DFT results

At the optB88-vdW level, BaH$_2$ (space group Pnma) (ε_[100] = +2.4%, uniaxial) shows a calculated min. direct gap of 3.602 eV.

At the PET-OMat-S (machine-learned potential) level, PbAs$_2$CSe$_5$ (space group P3m1) (remark: doubtful: it includes the strain energy of another functional's geometry) shows an E$_{form}$ of 0.39 eV per atom.

According to PBE, AlIn3Sb4 (space group P-43m) (remark: doubtful) has a lowest ω$_{opt}$(Γ) (< 0 if imaginary) of 38.35 cm-1.

At the rSCAN level, ZrW3Si4 (space group Cmc21) shows an electronic density of states near the Fermi level (within about 0.4 eV) of 0.548 states/eV per atom.

At the PW91 level, Li$_2$TaSbO$_6$ (space group P4/m) shows a calculated min. direct gap of 2.475 eV.

At the PW91 level, anti-Th3P4-type La$_4$Sb$_3$ (ε_[111] = -2.4%, uniaxial) shows an electronic density of states near the Fermi level (within about 0.4 eV) of 0.883 states/eV per atom.

In experiments on unstrained HfO2 (monoclinic, P21/c), the smallest direct gap is 5.61 eV (powder, 300 K, diffuse reflectance). According to PBE0, baddeleyite-type HfO$_2$ (biaxially strained by -1.5% in the (100) plane, cell otherwise fixed) has a calculated min. direct gap of 6.385 eV.

At the revTPSS level, Pb3GeS2Te2 (space group P4/mmm) (remark: doubtful: the gap is so narrow that the bands may be crossed or inverted) shows a calculated band gap of 0.05 eV.

According to PET-MAD-S 1.6 (machine-learned potential), LiNbO3-type ZnGeO$_3$ (biaxially strained by +2% in the (0001) plane, cell otherwise fixed) has an energy difference ΔE with respect to the unstrained lattice of 13.20 meV/atom and a mean biaxial stress (tension positive) of 10.66 GPa.

According to CHGNet 0.3.0+D3(BJ) (machine-learned potential), CdGa2SnO6 (space group P-3m1) (+2% biaxial strain in the (0001) plane) has a volume per atom of 12.0 Å^3/atom.

At the MACE-MPA-0 (machine-learned potential) level, Bi$_2$ZrWO$_8$ (space group C2) shows a K$_0$ of 92 GPa.

At the HSE03 level, Hf$_3$Si$_3$N$_8$ (space group C2) shows a calculated band gap of 2.70 eV.

According to LDA, NiAgIn2 (space group P2/m) has an electronic density of states near the Fermi level (within about 0.4 eV) of 0.375 states/eV per atom.

According to PBE, InGaAlSb$_3$ (space group Imm2) (-2% biaxial strain parallel to (100)) has an energy difference ΔE with respect to the unstrained lattice of 7.440 meV/atom and a mean biaxial stress (tension positive) of -1.875 GPa.

According to PBE, RePt$_3$SSe$_7$ (space group P3m1) has an electronic density of states near the Fermi level (within about 0.4 eV) of 0.415 states/eV per atom.

According to SevenNet-l3i5 (machine-learned potential), Pb$_2$Ti$_2$N$_3$F$_3$ (space group Pmmm) has a volume per atom of 13.4 Å^3/atom.